Simulation summary

At the Boltzmann equation in r²SCAN level, Mg3P2 (space group Ia-3) (temperature: 300) shows a mean phonon Γ/ω at room temperature (r2SCAN BTE) of 1.05 %.
According to r2SCAN, Cs₈Zn₃BeTi₄O₁₆ (space group P1, #1) has a G of 24 GPa and a modulus of elasticity in tension of 63 GPa.
According to Boltzmann equation in r²SCAN, TcAlSi (space group P4/nmm, #129) (temperature: 300, grain: 20) has a r2SCAN BTE lattice thermal conductivity at room temperature, averaged over x, y and z of 27.43 W/(m K), a lowest principal lattice thermal conductivity at room temperature from the phonon Boltzmann equation with r2SCAN force constants of 20.84 W/(m K), a ratio of maximum to minimum directional lattice thermal conductivity at room temperature from the Boltzmann transport equation with the r2SCAN functional of 1.47, a mean phonon Γ/ω at room temperature (r2SCAN BTE) of 0.50 %, a wave-like tunneling fraction of the lattice thermal conductivity at room temperature from the Boltzmann transport equation with r2SCAN of 1.00 % and a r²SCAN κl,avg at room temperature and grain size d = 20 nm of 10.0 W/(m K).
According to r²SCAN+rVV10, CdTe₂ (space group R-3m, #166) has a net spin moment of 0.00 Bohr magnetons per atom.
At the rev-vdW-DF2 level, Ge₂SbTe₄ (space group R-3m, #166) shows a V/N of 29.5 Å³/atom.
According to Boltzmann equation in r²SCAN, Ag₃Ge₂Si₃P₆ (space group I-43m, #217) (temperature: 300) has a mean phonon Γ/ω at room temperature (r2SCAN BTE) of 4.61 %.
At the r2SCAN level, the (021) facet of Lu₂Sc₄SiS₅ (space group Cmcm, #63) shows a surface energy of 1.10 J m⁻².
At the r²SCAN+rVV10 level, rhombohedral germanium selenide shows a V/N of 22.9 Å³/atom. In the lab, GeSe (Pnma) shows a volume of 22.91 Å³/atom (diffraction).
According to HSE06, Na₁₆In₄SiTe₁₂ (space group I23, #197) has a computed energy band gap of 2.02 eV.
At the r2SCAN level, Ti₂MoC₂ (space group C2/m, #12) shows a net spin moment of 0.00 Bohr magnetons per atom.
At the r2SCAN level, Y₃MgN (space group Pm-3m, #221) shows a G of 53 GPa and a modulus of elasticity in tension of 129 GPa.
According to r2SCAN, the (100) surface of V3MoN4 (space group Fmm2) has a surface energy of 3.24 J m⁻².
At the r²SCAN+rVV10 level, MgReB4 (space group Pbam) (no spin) shows a D_calc of 7.36 g/cc, a cohesive energy of 6.01 eV per atom and a density of states at the Fermi level of 0.235 per eV per atom.
According to r2SCAN, C-type gadolinium oxide has an enthalpy of formation of -3.72 eV per atom. When it is measured, the formation enthalpy is -1819.6 kJ/mol (298.15 K).
According to r2SCAN, YAl₃N₄ (space group P6₃mc, #186) has a hydrostatic piezoelectric coefficient dh of 0.1 pC/N, a minimum principal piezoelectric strain coefficient for a field along the polar axis of -4.7 pC/N, a max. piezoelectric shear coefficient d_shear of 12.2 pC/N and a highest piezoelectric coupling k² for thickness-shear vibration of 11.5 %.
According to r2SCAN, the (100) surface of Zr5Cu4 (space group I4/mmm) has a surface energy of 1.94 J m⁻².
According to HSE06+D3, AgCuInGaTe₄ (space group I-4, #82) has a computed smallest direct gap of 1.27 eV, a D_calc of 6.18 g/cc and an E_hull (compound itself excluded from the hull) of 4 meV atom⁻¹.
At the Boltzmann equation in r²SCAN level, LiAgIn₂Te₄ (space group P222₁, #17) shows a ratio of maximum to minimum directional lattice thermal conductivity at room temperature from the Boltzmann transport equation with the r2SCAN functional of 1.16, a lowest principal lattice thermal conductivity at room temperature from the phonon Boltzmann equation with r2SCAN force constants of 1.96 W/(m K), a mean phonon Γ/ω (r2SCAN, 300 K) of 2.5 % and a r2SCAN BTE lattice thermal conductivity at room temperature, averaged over x, y and z of 2.13 W/(m K).
At the the Bethe-Salpeter equation (on r²SCAN's bands) level, Cs₂CaGeCl₆ (space group Fm-3m, #225) (gap: G0W0) shows a BSE-calculated electron–hole binding energy of the lowest-lying spin-singlet exciton of 0.765 eV, a splitting between the lowest singlet and the lowest bright exciton of 0.000 meV, a splitting between the lowest singlet and the first non-dark singlet of 0.000 meV, a total oscillator strength per unit volume of the lowest-energy bright exciton of 5.69 per nm³, an oscillator strength of the first bright exciton along its strongest polarization direction of 5.7 per nm³ and an energy of the lowest singlet exciton relative to the lowest triplet of 1072.2 meV.
According to r2SCAN, the (20-21) surface of Zr3S2 (space group P63/mmc) has a work function of 4.05 eV.
According to r2SCAN, Sc₃Mg₁₀N₂ (space group R-3m, #166) (spin-orbit: if heavy) has a r2SCAN square-wire resistivity ρ (w = 8 nm, T = 300 K, any SOC correction included) of 21.2 μΩ-cm and a phonon-limited resistivity–density product at room temperature of 33.2 μΩ cm g/cm³.
According to Boltzmann transport at a constant relaxation time (r²SCAN's bands fitted to HSE06's, with spin-orbit coupling), Sn₃As₄ (space group P-43m, #215) (temperature: 900, bands: hse06, doping: 19) has a CRTA Seebeck coefficient α at 900 K for 10¹⁹ cm⁻³ electron doping of -413 μV/K, a conductivity mass of electrons (n = 10¹⁹ cm⁻³, T = 900 K) of 0.33 m_e, a Nv*K* (n-type, 10¹⁹ cm⁻³, 900 K) of 3.9, an n-type PF_max (900 K, τ = 10 fs) of 64.9 μW/(cm K²), a (S²σ)_max for electron doping along the highest-PF axis (CRTA, τ = 10 fs, T = 900 K) of 64.9 μW/(cm K²) and a peak σS² along the most favorable axis relative to σS² along the least favorable axis at equal n-type doping (900 K) of 1.0.
At the r²SCAN, from the optical spectrum level, Li₂ZnGa (space group P-43m, #215) shows a free-carrier plasma energy of 6.05 eV.
According to Boltzmann equation in r²SCAN+U, with Pb's mass set to 69, Pb₂MoO₄ (space group P2₁/c, #14) (temperature: 300, mass of: Pb, mass: 69.0) has a r2SCAN+U BTE mode-averaged phonon linewidth normalized by frequency at room temperature with mass substitution on one element of 2.64 %, an off-diagonal fraction of the phonon thermal conductivity at room temperature in an r2SCAN+U BTE calculation with the mass of one atomic species changed of 8.35 %, a 4ph share of the total scattering rate of heat-carrying phonons at room temperature (r2SCAN+U phonon BTE, mass substitution on one element) of 13.4 % and a phonon mean free path at 50% cumulative lattice thermal conductivity at room temperature (BTE, r2SCAN+U, one element's mass changed) of 57.9 nm.